[DFT (LDA)] Na5Ga2 intermetallic (space group R-3m): E_form = -0.02 eV per atom
[DFT-PBEsol] ordered Mg0.25Zn0.75Te (space group Amm2): lowest optical-branch frequency at the BZ center (negative for an imaginary mode) = 11.18 1/cm
[optB88-vdW] barium silver titanium fluoride BaAg2TiF8 (space group P2/m), P = 8 GPa: computed bandgap = 1.56 eV
[PET-OMAD-S (machine-learned potential)] nickel silicide Ni2Si3 (space group P63/mmc): cell volume per atom = 12.7 A^3/atom
[DFT-PBEsol] CGe6Sn (space group P3m1) (remark: without LO-TO splitting): highest optical phonon frequency at Γ = 585 1/cm
[vdW-DF2] Br4Si (space group I-42m), P = 1 GPa: computed bandgap = 3.29 eV
[rVV10] OsO4 (space group I-42m), at 6 GPa: cell volume per atom = 12.9 A^3/atom; vs experiment: OsO4 (C2) at ambient pressure: volume 16.43 Å³/atom (diffraction)
[SOGGA11] Ba5Ta4O15 (space group P-3m1), +3% biaxial strain in the (0001) plane: computed Eg (direct) = 3.241 eV